Computed values

DFT-PBEsol predicts that double perovskite Ba2ScSbO6 (+0.75% biaxial strain in the (001) plane) has a cell volume per atom of 13.9 Å³/atom.

DFT-PBEsol gives In2AlGaPAs3 (Cm) a cell volume per atom of 24.6 Å³/atom.

SevenNet-l3i5 (machine-learned potential) gives zinc metaborate (C2/c) a cell volume per atom of 8.7 Å³/atom.

DFT (LDA) gives Pd3CuIn2 (P4/mmm) a cell volume per atom of 15.2 Å³/atom.

DFT-r2SCAN gives MgGa2SiN4 (I-42m) (-1.5% biaxial strain in the (001) plane) a cell volume per atom of 10.8 Å³/atom.

DFT-HSE06 predicts that VRh (Cmmm) (-0.8% uniaxial strain along [001]) has a cell volume per atom of 13.2 Å³/atom. Experiment gives unstrained VRh (P4/mmm) a volume of 13.58 Å³/atom (diffraction).

AM05 predicts that CoPdCu2N (P4/mmm) (-4.5% biaxial strain in the (001) plane) has a cell volume per atom of 10.3 Å³/atom.

r²SCAN+rVV10 predicts that Ti2Co (I4/mmm) (at 2 GPa) has a cell volume per atom of 14.1 Å³/atom. In experiments on Ti2Co (Fd-3m) at ambient pressure, the volume is 12.70 Å³/atom (diffraction).

DFT-r2SCAN predicts that MgPb3S2Se2 (Pmm2) has a cell volume per atom of 26.1 Å³/atom.

DFT-PBEsol predicts that CaAuF5 (P-1) has a cell volume per atom of 17.5 Å³/atom.

DFT-r2SCAN gives ScTa5 (Cmmm) a cell volume per atom of 18.7 Å³/atom.

MACE-MPA-0+D3(BJ) (machine-learned potential) gives CsRbCdMg2O4 (Cm) a cell volume per atom of 17.0 Å³/atom.

BEEF-vdW gives In6As5N (P31m) (+1% biaxial strain in the (10-10) plane) a cell volume per atom of 27.7 Å³/atom.

DFT (LDA) predicts that Mg3ZnO4 (R-3m) has a cell volume per atom of 9.2 Å³/atom.

DFT-PBEsol gives Zr5TiSi4 (P4/m) a cell volume per atom of 17.7 Å³/atom.

BEEF-vdW predicts that Au2NaAg5 (Cmmm) has a cell volume per atom of 19.1 Å³/atom.